Compound & Symmetry & System & experiment & Method & Remark & Result \\
\hline
Zr$_4$CO$_3$ & P2/m & - & - & LDA & doubtful: it includes the strain energy of another functional's geometry & heat of formation -2.45 eV/atom \\
SrS2 & I4/mcm & - & - & PBEsol & - & C33 94.30 GPa; C44 29.59 GPa; Hill-averaged Poisson ratio 0.260; longitudinal sound speed in the polycrystalline material 5.130 km/s; shear sound speed (polycrystalline) 2.920 km/s; Debye temperature from elastic constants 339.1 K \\
AuAgSn & F$\bar{4}$3m & - & - & HSE06 & - & cell volume per atom 22.5 Å^3/atom \\
SrO2 & Cmcm & -1% uniaxial strain along [100] & unstrained SrO2 (I4/mmm): highest zone-centre phonon 865 cm⁻¹ (powder, Raman) & GAM & without LO-TO splitting & highest phonon wavenumber at q = 0 (without LO–TO splitting) 831 cm-1 \\
Sc$_3$Zr$_3$Ru$_3$CuPt$_2$ & Imm2 & - & - & PBEsol & - & cell volume per atom 16.9 Å^3/atom \\
ordered Sc$_{0.5}$In$_{0.25}$Ga$_{0.25}$N & P2/m & - & - & WC & - & calculated direct gap E$_g$,dir 1.816 eV \\
Ca$_4$PbTe$_5$ & I4/mmm & under 0.5 GPa pressure & - & PET-OMAD-S (machine-learned potential) & - & cell volume per atom 31.3 Å^3/atom \\
Fe2InPb & Imm2 & - & - & optB88-vdW & doubtful: it includes the strain energy of another functional's geometry & heat of formation 0.21 eV/atom \\
LaY$_3$PSbBi$_2$ & Pm & - & - & HSE06 & - & density of electronic states g(E) within roughly 0.4 eV on either side of the Fermi level 0.115 states/eV per atom; mixing enthalpy with respect to P2/m La$_4$PSbBi$_2$ and P2/m Y$_4$PSbBi$_2$ 5.697 meV per atom \\
Pt3AuInSn & P3m1 & - & - & r2SCAN & - & ρλ figure of merit for c-axis transport 12.42 10⁻¹⁶ Ω m² \\
TiNbMo$_2$ & Fm$\bar{3}$m & - & - & PET-OMAD-S (machine-learned potential) & - & bulk modulus B$_0$ 180 GPa \\
smithsonite (ZnCO$_3$) & R$\bar{3}$c & under 4.5 GPa pressure & - & r2SCAN & - & calculated VBM–CBM gap 4.48 eV \\
PdAl$_2$ & P$\bar{6}$2m & - & - & r2SCAN & - & heat of formation -0.60 eV/atom \\
L21 HfPd$_2$Sn & - & - & - & vdW-DF3-opt2 & - & density of electronic states g(E) within roughly 0.2 eV on either side of the Fermi level 0.405 states/eV per atom; average Fermi velocity 5.484 10⁵ m/s \\
Ga$_3$As$_2$Sb & P3m1 & - & - & r2SCAN & - & C44 36.54 GPa; Hill-averaged Poisson ratio 0.238; hardness (Vickers, empirical estimate) 6.071 GPa; longitudinal sound speed in the polycrystalline material 4.667 km/s; shear sound speed (polycrystalline) 2.738 km/s; Debye temperature from elastic constants 309.9 K \\
KNa$_2$BiBr$_6$ & R3 & - & - & HISS & - & bulk modulus B$_0$ 15 GPa \\